Simulation summary

rhombohedral CsK₂BiF₆ (space group R3), under 3 GPa by hybrid DFT (HSE06) → volume 19.9 Å³ per atom
LaBiO2Se (space group P21/m) by hybrid DFT (HSE06) → volume 21.1 Å³ per atom
tetragonal ErLuV₂O₈ (space group I4̄) by hybrid DFT (HSE06) → volume 11.5 Å³ per atom
tetragonal VZn₃Cu₂ (space group P4/mmm) by HISS+SOC → volume 13.1 Å³ per atom
monoclinic nickel diphosphide, under biaxial strain of +1.5% in the (010) plane by GAM → volume 15.2 Å³ per atom [experimental value: unstrained NiP2 (C2/c): volume 14.59 Å³/atom (diffraction)]
trigonal ordered Ga₀.₇₅Al₀.₂₅As (space group P3m1) by DFT (PBEsol) → volume 22.7 Å³ per atom
orthorhombic Ge₅C (space group Imm2) by hybrid DFT (HSE06) → volume 18.7 Å³ per atom
TaNO (space group I41md), +0.75% biaxial strain in the (001) plane by PET-OMAD-S (machine-learned potential) → volume 13.0 Å³ per atom [experimental value: unstrained TaNO (P21/c): volume 10.66 Å³/atom (diffraction)]
monoclinic ordered Ba₀.₅Sr₁.₅MgAs₂ (space group Cm) by r2SCAN+SOC → volume 29.9 Å³ per atom
rhombohedral CrPtS₂ (space group R3̄m) by hybrid DFT (HSE06) (remark: doubtful: it relaxed to a cell whose proportions differ from the given one's by over 8%) → volume 17.6 Å³ per atom
BaCa2MgSi2O8 (space group P-3) by DFT (r2SCAN) → volume 12.4 Å³ per atom [experimental value: volume 12.38 Å³/atom (diffraction)]
TiHf3B4 (space group Pmm2) by r2SCAN+SOC → volume 12.3 Å³ per atom
CaMgAsO4F (space group C2/c), at 8 GPa by DFT (r2SCAN) → volume 11.3 Å³ per atom [experimental value: CaMgAsO4F (C2/c) at ambient pressure: volume 12.11 Å³/atom (diffraction)]
Co2FeAl (space group Fm-3m), -3.6% uniaxial strain along [001] by SevenNet-l3i5 (machine-learned potential) → volume 11.5 Å³ per atom
cubic LaAgZn₂ (space group Fm3̄m) by optB88-vdW → volume 20.4 Å³ per atom
Sc3CdGa2 (space group P4/mmm) by r2SCAN+D3(BJ) → volume 19.2 Å³ per atom